DFT results

ferrous sulfide (P63mc) by PET-OMat-S (machine-learned potential) => volume 16 Å³ per atom [measured: FeS (P-62c): volume = 15.10 Å³/atom (diffraction)]
Ti3CN2 (P-3m1), +0.5% biaxial strain parallel to (0001) by DFT-PBE => volume 10 Å³ per atom